When Ce4TeSe3F4 in I4mm is calculated with DFT-PBEsol, the mass per unit volume is 7.032 g cm⁻³, the average nearest-neighbour interatomic distance is 2.687 Å, the lattice parameter a is 5.698 Å, the c is 14.56 Å, the Te–neighbour distance averaged over the 13 closest atoms is 3.296 Å and the Se–neighbour distance averaged over the 13 closest atoms is 3.266 Å.

When VPtB in Cmcm, no. 63 is calculated with DFT-PBEsol, the bulk modulus B is 268 GPa.

When the (100) surface of CaHfV2O8 in I-4m2 (7.0 Å film) is calculated with DFT-r2SCAN, the theoretical band gap is 3.20 eV.

Measurements on Ag2GeS3 (Cmc21) find a band gap of 1.98 eV (optical absorption edge). We ran OFR2 on Ag₂GeS₃ in Cm, no. 8 and found that its theoretical largest eigenvalue gap in the neighborhood of the Fermi level is 0.633 eV and its theoretical energy of the lowest unoccupied state relative to the highest occupied state is 0.633 eV.

We ran r2SCAN+SOC on an Ir atom occupying an In lattice site (IrIn) in TiAl3-type Pd₃In (1 in 8) and found that its DOS near E_F (about ±0.4 eV) is 0.646 states/eV per atom.

When BaTiAsPO₈ in P3, no. 143 is calculated with DFT-r2SCAN, the hole effective mass (harmonic mean over directions) is 3.016 mₑ, the median energy of optical excitations is 9.017 eV and the formation energy referenced to the P3̄ phases of BaTiAs₂O₈ and BaTiP₂O₈ is 4.455 meV per atom.

We ran PBEsol+DMFT on BaCaMnTe₃ in Cmcm, no. 63 (remark: not the ground state) and found that its largest screened d-shell local moment in the paramagnetic phase is 4.790 μB and its largest instantaneous d-shell magnetic moment is 4.813 μB.

We ran BLYP on IrCo₄Ni₃(112̄0) in P3m1, no. 156 (3.8 Å film) and found that its total magnetic moment per atom is 1.17 Bohr magnetons per atom.

When a (100) surface slab of Rb₂NiSb₂ (about 7 Å thick (on the ordered crystal's own axes), with As for the outermost Sb) is calculated with DFT-HSE06, the theoretical band gap is 1.45 eV.

When NaIrS₂ in P3̄m1, no. 164 is calculated with DFT (LDA), the mean atomic volume is 17.4 Å3/atom.

When Ag₆Sn₅ in C2/m, no. 12 is calculated with TM, the DOS near E_F (about ±0.4 eV) is 0.363 states/eV per atom.

Experiment gives NpSeO5 (P21/m) a volume of 15.07 Å³/atom (296 K, diffraction). When NpSeO₅ in P2₁/m, no. 11 is calculated with r2SCAN+D3(BJ), the mean atomic volume is 14.8 Å3/atom.